compound; space group; system; method; result; measured
ordered scheelite-type Mo2FeBi3O12; -; -; HSE06, corrected for spin-orbit coupling; E_form -1.55 eV/atom; -
InCsTe2; C2/c, #15; using the r2SCAN-rVV10 relaxed structure; r2SCAN0; theoretical direct band gap 3.24 eV; -
minium (Pb3O4); -; geometry optimized with r2SCAN; HSE06; theoretical direct band gap 2.16 eV; -
RbPSe6; Pca21, #29; -; PBE0; "lattice constant a 12.184 Å; unit-cell edge length b 7.082 Å; lattice parameter c 11.771 Å"; a = 11.776, b = 6.858, c = 11.46 Å (293 K, diffraction, on the paper's own axes)